Within hybrid DFT (HSE06), O12 Pb4 Ti1 Zr3 (space group Pm) is found to have an electronic permittivity of 5.24, a lowest optical vibration at Γ of 30 cm⁻¹ and a highest vibration at Γ, with the longitudinal shift of 781 cm⁻¹.
Within r2SCANh, 3C-SiC (space group F-43m) is found to have an electronic permittivity of 6.34, a lowest optical vibration at Γ of 808 cm⁻¹ and a highest vibration at Γ, with the longitudinal shift of 994 cm⁻¹. When it is measured, the electronic permittivity is 6.52.
Cu2Hg3Ga2S2Cl6 (space group P-1) was studied in HSEsol, where its electronic permittivity equals 3.76, its lowest optical vibration at Γ equals 18 cm⁻¹ and its highest vibration at Γ, with the longitudinal shift equals 428 cm⁻¹.
Bi2S3 (space group Pnma) was studied in HSE06+D3, where its electronic permittivity equals 12.18, its lowest optical vibration at Γ equals 27 cm⁻¹ and its highest vibration at Γ, with the longitudinal shift equals 319 cm⁻¹. In the lab, it shows an electronic permittivity of 10.9 (orthorhombic).
Within HSE06, on the structure from r2SCAN+U, Al19 Cr1 O30 (space group P1) is found to have an electronic permittivity of 3.14.
Within DFT (r2SCAN), Al2 B2 O7 Sr1 (space group P-6) is found to have an electronic permittivity of 2.37, a lowest optical vibration at Γ of 66 cm⁻¹ and a highest vibration at Γ, with the longitudinal shift of 1413 cm⁻¹.
Ga1 N2 Sc1 (space group Pmc21) was studied in DFT (r2SCAN), where its electronic permittivity equals 5.94, its lowest optical vibration at Γ equals 117 cm⁻¹, its highest vibration at Γ, with the longitudinal shift equals 749 cm⁻¹ and its mean frequency of the polar vibrations equals 461 cm⁻¹.
Within DFT (r2SCAN), Bi1 Na3 Sb2 Se6 (space group P-1) is found to have an electronic permittivity of 8.80, a lowest optical vibration at Γ of 50 cm⁻¹, a highest vibration at Γ, with the longitudinal shift of 212 cm⁻¹ and a mean frequency of the polar vibrations of 76 cm⁻¹.
Within DFT (r2SCAN), I1 Li1 (space group I4/mmm) is found to have an electronic permittivity of 3.71. In the lab, I1 Li1 (phase not stated) shows an electronic permittivity of 3.8 (square of refractive index).
Within HSEsol, K1 S4 Sc1 Si1 (space group C2/m) is found to have an electronic permittivity of 4.23, a lowest optical vibration at Γ of 38 cm⁻¹ and a highest vibration at Γ, with the longitudinal shift of 599 cm⁻¹.
Cl6 K1 Na1 Sn2 (space group R3) was studied in DFT (r2SCAN), where its electronic permittivity equals 3.30.
Within r2SCAN0, Hg1 O3 Si1 (space group R-3) is found to have an electronic permittivity of 2.66, a lowest optical vibration at Γ of 33 cm⁻¹ and a highest vibration at Γ, with the longitudinal shift of 1168 cm⁻¹.
H1 I2 K1 (space group P21/c) was studied in r2SCANh, where its electronic permittivity equals 2.92, its lowest optical vibration at Γ equals 15 cm⁻¹ and its highest vibration at Γ, with the longitudinal shift equals 1648 cm⁻¹.
As2 F7 Hf1 Pr3 (space group P63/mmc) was studied in DFT (r2SCAN), where its electronic permittivity equals 7.87, its lowest optical vibration equals 24 cm⁻¹, its highest vibration at Γ, with the longitudinal shift equals 476 cm⁻¹, its largest principal refractive index equals 3.11 and its largest principal Born charge of Hf equals 7.30 e.
Within PBEsol+U, Al2 Fe1 O4 (space group I41/amd) is found to have an electronic permittivity of 3.70, a lowest optical vibration of 176 cm⁻¹, a highest vibration at Γ, with the longitudinal shift of 793 cm⁻¹ and a polar coupling factor 1/ε∞ − 1/ε0 of 0.180.
Mg2Si5O12 (space group P2/c) was studied in DFT (r2SCAN), where its electronic permittivity equals 2.57, its lowest optical vibration at Γ equals 88 cm⁻¹ and its highest vibration at Γ, with the longitudinal shift equals 1218 cm⁻¹.